Computed values

Calculations on IrSnTe4 [P-1] with r²SCAN yield an average volume per atom of 28.6 Å^3/atom. Calculations on Mg2Hg2Zn3Te7 [R3m] with GGA-PBEsol yield an average volume per atom of 31.3 Å^3/atom. With r²SCAN, we obtain for TiV4W [F-43m] an average volume per atom of 14.3 Å^3/atom. With r²SCAN, we obtain for Ga2AsSb [Cm] (-3% uniaxial strain along [100]) a computed bandgap energy of 0.45 eV. In the lab, unstrained GaAs0.5Sb0.5 (alloy, F-43m) shows a band gap of 0.81 eV. With HSE06+D3(BJ), we obtain for trigonal Sn₃HfSSe₇ [P3m1, no. 156] (+2.4% equibiaxial strain in (0001), other strain components zero) a computed bandgap energy of 1.11 eV. Calculations on orthorhombic Ir₆Hf₃MnMg₂ [Immm, no. 71] with GGA-PBEsol yield a bulk modulus B of 211 GPa. With GGA-PBEsol, we obtain for double perovskite LuBa₂SbO₆ a formation enthalpy of -2.77 eV atom⁻¹. With HSE, we obtain for rhombohedral RhIr [R3̄m, no. 166] a density of states within about 0.2 eV of the Fermi energy of 0.783 states/eV per atom and a Fermi-surface average of vF of 8.282 10⁵ m/s. Calculations on tetragonal GaCaN [P4₂/mmc, no. 131] with GGA-PBEsol yield an average volume per atom of 16.4 Å^3/atom. When GaCaN (P4/nmm) is measured, the volume is 16.05 Å³/atom (diffraction). With r2SCAN+SOC, we obtain for monoclinic Pb₅C₄Ge [Cm, no. 8] a computed bandgap energy of 0.00 eV. With GGA-PBEsol, we obtain for trigonal Cd₅ZnSe₂Te₄ [P3m1, no. 156] (remark: doubtful: the gap is so narrow that the bands may be inverted) a harmonic mean of the directional hole effective masses of 0.141 m_0. Calculations on monoclinic FeCo₂ [C2/c, no. 15] with EAM (force field) yield an average volume per atom of 11.2 Å^3/atom. Calculations on Be2HgZnTe4 [Cm] with DFT-LDA (remark: doubtful: it includes the strain energy of another functional's geometry) yield a formation enthalpy of -0.25 eV atom⁻¹. Calculations on tetragonal Fe₈Pd [I4/mmm, no. 139] with GGA-PBEsol yield a second-order elastic constant C13 of 142.3 GPa, a second-order elastic constant C33 of 205.9 GPa, a second-order elastic constant C44 of 105.0 GPa, a largest atomic spin magnetic moment of 2.571 μ_B, a polycrystalline Poisson's ratio ν (Hill average) of 0.311 and a vL (polycrystal) of 5.495 km s⁻¹. Calculations on tetragonal In₂CuZr [P4/mmm, no. 123] with WC yield a density of states within about 0.2 eV of the Fermi energy of 0.373 states/eV per atom and a Fermi-surface average of vF of 5.814 10⁵ m/s. With SOGGA, we obtain for monoclinic Hg₃NI₃ [Pm, no. 6] a formation enthalpy of -0.01 eV atom⁻¹.